First-principles data

r2SCAN meta-GGA gives ordered Rb<sub>0.5</sub>K<sub>0.5</sub>CO (space group Cmcm) ([010] axis strained uniaxially by +1.5%) an energy relative to the unstrained structure of 0.831 meV atom⁻¹ and a uniaxial stress σ (positive in tension) of 1.216 GPa. optB88-vdW gives gamma-GaSe (space group R3m) an electron effective mass of 0.12 m0. In experiments on GaSe (phase not stated), the electron mass is 0.5 m_e (in the basal plane, indirect-gap conduction band minimum). HLE16 gives Mg2Pb5S5Se2 (space group Cm) (-3% uniaxial strain along [010]) an electron effective mass of 0.38 m0. HSE06 hybrid DFT gives wurtzite BeO (space group P6<sub>3</sub>mc) (+1.8% shear, axes [11-20] and [1-100]) a mean nearest-neighbour distance of 1.635 Å, a shortest center-to-vertex distance in the O coordination polyhedron of 1.635 Å and a longest O bond length in the first coordination shell of 1.649 Å. PET-OMat-S (machine-learned potential) gives MgNbOsAl (space group F-43m) a volume per atom of 15.8 Å3/atom. r2SCAN meta-GGA predicts that ordered NaGaGe<sub>0.5</sub>Sn<sub>0.5</sub> (space group P-6m2) has a formation energy of -0.08 eV/atom. DFT (PBEsol) predicts that O3-NaCoO2 (space group R-3m) has a volume per atom of 9.3 Å3/atom. rMS-RPBEl gives CaLa<sub>2</sub>Nb<sub>2</sub>O<sub>9</sub> (space group I4/mmm) an electron effective mass of 0.43 m0. SCAN predicts that ZrTe (space group P6<sub>3</sub>mc) has a volume per atom of 28.2 Å3/atom. Measurements on ZrTe (P-6m2) find a volume of 23.68 Å³/atom (diffraction). DFT (PBEsol) predicts that W2Mo2CrC5 (space group Amm2) (-4.5% biaxial strain in the (001) plane, other dimensions held) has an electronic DOS in a window of about ±0.2 eV centered on the Fermi energy of 0.191 states/eV per atom, an energy relative to the unstrained structure of 136.6 meV atom⁻¹ and an average in-plane normal stress (+ tensile, − compressive) of -54.52 GPa. PET-OMAD-S+D3(BJ) (machine-learned potential) predicts that C<sub>7</sub>H<sub>13</sub>Cl<sub>2</sub>N (space group P2<sub>1</sub>2<sub>1</sub>2<sub>1</sub>) (P = 2 GPa) (remark: without LO-TO splitting) has a highest phonon wavenumber at q = 0 (without LO–TO splitting) of 3055 cm-1. DFT (PBEsol) gives Rh<sub>5</sub>Al<sub>3</sub> (space group Cmmm) a formation energy of -0.74 eV/atom. GLLB-SC predicts that Se2S (space group P21) (-3.6% biaxial strain in the (001) plane, other dimensions held) (remark: doubtful) has an electron effective mass of 0.57 m0. DFT (PBEsol) gives LiO<sub>4</sub>Cl (space group P4<sub>2</sub>/nmc) (remark: without LO-TO splitting) a highest phonon wavenumber at q = 0 (without LO–TO splitting) of 1104 cm-1. DFT (PBEsol) gives Hf2FeAl (space group P4/mmm) (remark: without LO-TO splitting) a highest phonon wavenumber at q = 0 (without LO–TO splitting) of 278 cm-1. DFT (PBEsol) gives Cu<sub>2</sub>GeS<sub>3</sub> (space group Imm2) (+4.5% isotropic strain within the (100) plane) a volume per atom of 19.0 Å3/atom.